| crystal | symmetry | case | theory | remark | result | experiment |
|---|---|---|---|---|---|---|
| cubic K₃SeF | Pm3̄m | on the lattice of K3TeF | WC | - | direction-averaged hole mass m_h (harmonic mean) 0.877 m_0 | - |
| triclinic C₆H₄FNO₂ | P1̄ | at 1.5 GPa | r2SCAN+D3(BJ) | - | direction-averaged hole mass m_h (harmonic mean) 3.297 m_0 | - |
| monoclinic Na₂InFeO₄ | P2/m | - | r2SCAN | doubtful | direction-averaged hole mass m_h (harmonic mean) 2.244 m_0 | - |
| trigonal MgHgZnS₃ | P3m1 | - | PBEsol | - | direction-averaged hole mass m_h (harmonic mean) 0.378 m_0; polycrystalline shear modulus in the Voigt-Reuss-Hill approximation 19.82 GPa; Young's modulus (Voigt–Reuss–Hill average) 53.88 GPa; c11 90.16 GPa; c12 50.93 GPa | - |
| rhombohedral Mg₂Zn₂SSe₃ | R3m | - | optB88-vdW | - | direction-averaged hole mass m_h (harmonic mean) 0.418 m_0 | - |
| orthorhombic ordered Hf₀.₂₅Ti₀.₇₅O₂ | C222 | - | WC | doubtful | direction-averaged hole mass m_h (harmonic mean) 2.481 m_0 | - |
| monoclinic Ga₆PAs₅ | C2 | +3% uniaxial strain along [100], other dimensions held | MVS | - | direction-averaged hole mass m_h (harmonic mean) 0.215 m_0 | - |
| orthorhombic Ca₂BiTaO₆ | Amm2 | - | r2SCAN | doubtful | direction-averaged hole mass m_h (harmonic mean) 1.536 m_0 | - |
| tetragonal CsMnSb | P4/nmm | - | PBEsol | - | direction-averaged hole mass m_h (harmonic mean) 0.803 m_0; highest spin magnetic moment among all atomic sites 3.771 μ_B; magnetocrystalline anisotropy per atom (positive favours an easy axis over an easy plane) 0.165 meV per atom; uniaxial magnetocrystalline anisotropy constant K_u (positive for easy axis) 0.830 MJ/m³; local orbital moment on the most magnetic species 0.045 μ_B | ordered moment = 4.31 μB (powder, for Mn, 10 K, neutron diffraction) |
| trigonal ZrTi₂Pt₃Si₃ | P3m1 | +1% biaxial strain in the (0001) plane | r2SCAN | - | direction-averaged hole mass m_h (harmonic mean) 0.621 m_0; E(ε) − E(0) 3.319 meV per atom; average in-plane normal stress (+ tensile, − compressive) 3.102 GPa | - |
| trigonal Mg₃Zn₃Se₄Te₂ | P3m1 | - | AM05 | - | direction-averaged hole mass m_h (harmonic mean) 0.451 m_0 | - |
| C2H12Ga2N2 | P21/c | at 1.5 GPa | rVV10 | doubtful | direction-averaged hole mass m_h (harmonic mean) 2.340 m_0 | - |
| orthorhombic BaTi₂O₅ | Pnma | +0.75% biaxial strain in the (100) plane | PBEsol | - | direction-averaged hole mass m_h (harmonic mean) 5.621 m_0; E(ε) − E(0) 0.835 meV per atom; average in-plane normal stress (+ tensile, − compressive) 1.459 GPa | - |
| TeBr4 | I41/amd | - | PBEsol+D3(BJ) | doubtful | direction-averaged hole mass m_h (harmonic mean) 2.531 m_0 | - |
| Kr | Im-3m | - | SCAN | doubtful | direction-averaged hole mass m_h (harmonic mean) 2.979 m_0 | - |
| rhombohedral BaCaBiBr | R3̄m | -4.5% uniaxial strain along [1-100] | WC | - | direction-averaged hole mass m_h (harmonic mean) 1.045 m_0 | - |
| orthorhombic C₆H₁₃ClN₂ | Cmc2₁ | at 3 GPa | r2SCAN+D4 | - | direction-averaged hole mass m_h (harmonic mean) 5.467 m_0 | - |
| tetragonal Cs₂Ca₂AsSb | P4mm | on the lattice of Cs2Sr2AsSb | HSE06 | doubtful | direction-averaged hole mass m_h (harmonic mean) 1.868 m_0 | - |
| orthorhombic AlB₄N₃P₂ | Fmm2 | - | rev-vdW-DF2 | - | direction-averaged hole mass m_h (harmonic mean) 0.717 m_0 | - |
| Zn4Cd6SeSTe8 | P1 | +1% biaxial strain in the (001) plane, other dimensions held | r2SCAN | - | direction-averaged hole mass m_h (harmonic mean) 0.232 m_0; E(ε) − E(0) 1.633 meV per atom; average in-plane normal stress (+ tensile, − compressive) 1.006 GPa | - |
| Rb2SBr4 | I4/mmm | +4.5% shear strain between [100] and [001] | LDA | doubtful | direction-averaged hole mass m_h (harmonic mean) 5.947 m_0 | - |
| orthorhombic C₄H₆I₂N₂Zn | Cmcm | at 4 GPa | r2SCAN+D3(BJ) | doubtful | direction-averaged hole mass m_h (harmonic mean) 0.745 m_0 | - |
| trigonal SrPbH₂O₂ClBr | P3m1 | +0.8% uniaxial strain along [11-20] | r2SCAN | - | direction-averaged hole mass m_h (harmonic mean) 1.848 m_0; E(ε) − E(0) 0.135 meV per atom; stress along the uniaxial loading direction (positive for tension) 0.341 GPa | - |
| chalcopyrite MgGeAs₂ | - | +2.4% biaxial strain in the (100) plane, other dimensions held | GLLB-SC | - | direction-averaged hole mass m_h (harmonic mean) 0.196 m_0 | - |
| BaSrSbI | R3m | - | r2SCAN+rVV10+SOC | - | direction-averaged hole mass m_h (harmonic mean) 0.564 m_0 | - |
| RbIBr2 | R-3m | +2.4% uniaxial strain along [0001], other dimensions held | MS1 | doubtful | direction-averaged hole mass m_h (harmonic mean) 2.595 m_0 | - |
| trigonal PbCdS₂ | P3m1 | - | r2SCAN | doubtful | direction-averaged hole mass m_h (harmonic mean) 0.768 m_0 | - |
| orthorhombic C₂Cl₄N₃P | Cmcm | -3% uniaxial strain along [001], other dimensions held | r2SCAN+rVV10 | - | direction-averaged hole mass m_h (harmonic mean) 1.789 m_0; E(ε) − E(0) 2.347 meV per atom; stress along the uniaxial loading direction (positive for tension) -1.490 GPa | - |
| NaCuHgSiS4 | I-4 | - | mBEEF | - | direction-averaged hole mass m_h (harmonic mean) 2.038 m_0 | - |
| β-acetonitrile (C2H3N) | Cmc21 | at 2 GPa | rVV10 | - | direction-averaged hole mass m_h (harmonic mean) 1.468 m_0 | - |
| wurtzite-derived Mg₂PN₃ | - | -1.2% biaxial strain in the (100) plane | mBEEF | - | direction-averaged hole mass m_h (harmonic mean) 1.166 m_0 | - |
| tetragonal Cs₂SnCl₂At₂ | I4/mmm | at 2 GPa | r2SCAN | - | direction-averaged hole mass m_h (harmonic mean) 0.233 m_0 | - |